Calculated properties

Crystal; Symmetry; Case; Method; Remark; Result; measured
Heusler TiCo₂Al; Fm3̄m, #225; ε_biax = +3.6% in the (001) plane, all other strains zero; EAM (force field); -; "strain energy 21.18 meV/atom; mean in-plane stress σ_∥ (positive = tensile) 6.015 GPa"; -
WHfTiO₆; P1, #1; -; PET-OMat-S (machine-learned potential); -; B_0 34 GPa; -
Ba2CaO3; Immm; on the lattice of Ba2SrO3; DD-r²SCANH; -; calculated smallest direct gap 4.482 eV; -
Rb3Ag2I5; Immm; -; PBEsol; -; B_0 16 GPa; -
InAl2GaAs2Sb2; Pm; -0.75% biaxial strain in the (010) plane; HISS+SOC; -; calculated bandgap energy 0.89 eV; -
Ca₂SiGeO₆; Fm3̄m, #225; -; MACE-MPA-0 (machine-learned potential); -; B_0 179 GPa; -
LiZrNO; Pmmn; -; r²SCAN+D3(BJ); -; m_e* 0.71 mₑ; -
YInO3; Pnma; -; DD-r²SCANH; -; calculated smallest direct gap 5.334 eV; -
RbCdCl3; P63/mmc; +1.5% biaxial strain in the (10-10) plane, other dimensions held; PET-OMat-S (machine-learned potential); -; lowest zone-center optical phonon frequency (negative if imaginary) -31.47 cm⁻¹; -
WPt₅; P6̄2m, #189; +3% uniaxial deformation along [11̄00], cell otherwise fixed; SevenNet-0 (machine-learned potential); -; lowest zone-center optical phonon frequency (negative if imaginary) 53.06 cm⁻¹; -
VSnS₃Se; P3m1, #156; at the lattice parameters of VPtS₃Se; rVV10; -; lowest zone-center optical phonon frequency (negative if imaginary) 44.77 cm⁻¹; -
MgCdSi₂P₄; I4̄, #82; -; PBEsol; -; atomic volume 20.8 A^3/atom; -
CaPtGe; Imm2, #44; -; HSE06; -; atomic volume 19.8 A^3/atom; CaPtGe (Pnma): volume = 19.59 Å³/atom (diffraction)
monoclinic gallium(III) sulfide; Cc, #9; -0.5% [010] uniaxial strain; PET-OMat-S (machine-learned potential); without LO-TO splitting; highest phonon wavenumber at q = 0 (without LO–TO splitting) 388 cm⁻¹; unstrained Ga2S3 (Cc): highest zone-centre phonon = 411 cm⁻¹ (powder, infrared spectroscopy)
K₂ScH₅; P4/mmm, #123; -; LDA; doubtful; m_e* 0.91 mₑ; -
La₅In; P4/mmm, #123; -; r²SCAN; -; atomic volume 35.2 A^3/atom; -